When MgZn5Te6 (P3m1, No. 156) (+0.8% biaxial strain in the (10-10) plane) is calculated with PET-OMat-S (machine-learned potential), the volume is 31 Å³/atom.
We ran PET-MAD-S 1.6 (machine-learned potential) on ZnHfN2 (I-42d, No. 122) (+1.6% biaxial strain in the (001) plane) and found that its volume is 13 Å³/atom.
When CaLaPdZn (F-43m, No. 216) is calculated with MACE-MPA-0 (machine-learned potential), the volume is 25 Å³/atom.
We ran GGA-PBEsol on Cs2TeI3Cl3 (Fmm2, No. 42) and found that its volume is 38 Å³/atom.
We ran MACE-MPA-0 (machine-learned potential) on Ba3Mg3AsP2H3 (R3, No. 146) and found that its volume is 22 Å³/atom.
We ran optB88-vdW on B2 RuAl and found that its volume is 14 Å³/atom. In the lab, it shows a volume of 13.39 Å³/atom (diffraction).
We ran SevenNet-0 (machine-learned potential) on Hf2GaBi3 (P-4m2, No. 115) (at 3 GPa) and found that its volume is 24 Å³/atom.
We ran AM05 on Hf2MoSiC4 (P3m1, No. 156) (+1.5% uniaxial strain along [1-100]) and found that its volume is 14 Å³/atom.
When Zr2GaN (C2/m, No. 12) is calculated with r²SCAN, the volume is 16 Å³/atom.
When TiTaCr4 (F-43m, No. 216) (-2% biaxial strain in the (110) plane) is calculated with HSE, the volume is 13 Å³/atom.
We ran HSE on Mn2Pd3Cu (P4/mmm, No. 123) (remark: doubtful: it relaxed to a cell whose proportions differ from the given one's by over 8%) and found that its volume is 15 Å³/atom.
When SrLaInSn (F-43m, No. 216) is calculated with PET-OMat-S (machine-learned potential), the volume is 32 Å³/atom.
When VSTe (P-6m2, No. 187) is calculated with r2SCAN+D3(BJ), the volume is 21 Å³/atom.
We ran MACE-MPA-0+D3(BJ) (machine-learned potential) on KFeO3 (R3, No. 146) and found that its volume is 14 Å³/atom.
We ran rVV10 on BaZrO3 (I4/mcm, No. 140) and found that its volume is 15 Å³/atom. In experiments on BaZrO3 (Pm-3m), the volume is 14.73 Å³/atom (diffraction).
When Ga3N2P (I-4m2) is calculated with vdW-DF-cx, the volume is 14 Å³/atom.
We ran r²SCAN on YSc2AlN4 (Pmmm) and found that its volume is 11 Å³/atom.
When Na2Se (Fdd2, No. 43) is calculated with HSE, the volume is 25 Å³/atom. As measured, Na2Se (Fm-3m) has a volume of 26.31 Å³/atom (diffraction).
When CaZnSn (P6_3/mmc, No. 194) is calculated with GGA-PBEsol, the volume is 24 Å³/atom. When CaZnSn (P63mc) is measured, the volume is 23.86 Å³/atom (diffraction).
When TiAl3 (P-1, No. 2) is calculated with MEAM (force field), the volume is 16 Å³/atom.
We ran r2SCAN+rVV10 on LaRhP (I4_1md, No. 109) (-2.4% uniaxial strain along [110]) and found that its volume is 20 Å³/atom.
We ran r2SCAN+rVV10 on TaWNiCu (Pmmm) and found that its volume is 14 Å³/atom.
We ran optB88-vdW on SrRh2Sb2 (P3_221, No. 154) and found that its volume is 26 Å³/atom.
We ran r²SCAN on Zn2P (Fm-3m, No. 225) and found that its volume is 17 Å³/atom.
When CsBeAs (P6_3/mmc, No. 194) is calculated with r²SCAN, the volume is 26 Å³/atom.
We ran GFN1-xTB (tight binding) on GaAlP2 (P-4m2, No. 115) (at 6 GPa) and found that its volume is 20 Å³/atom.
We ran HISS on InGa2Al3As4Sb2 (Cm, No. 8) (+1.5% uniaxial strain along [100]) and found that its volume is 26 Å³/atom.
We ran rev-vdW-DF2 on Heusler ZrRu2Sn (+0.5% biaxial strain in the (001) plane) and found that its volume is 17 Å³/atom.
We ran rVV10+U on Zn2Hg2Se2STe (Pm, No. 6) and found that its volume is 28 Å³/atom.
When In5AlN3P3 (P3m1, No. 156) is calculated with PET-OMat-S (machine-learned potential), the volume is 20 Å³/atom.
When Ta2Si (P-3m1, No. 164) (-1% biaxial strain in the (10-10) plane) is calculated with r2SCAN+rVV10, the volume is 17 Å³/atom.
When CaPtAuIn (R3m, No. 160) is calculated with SevenNet-l3i5 (machine-learned potential), the volume is 23 Å³/atom.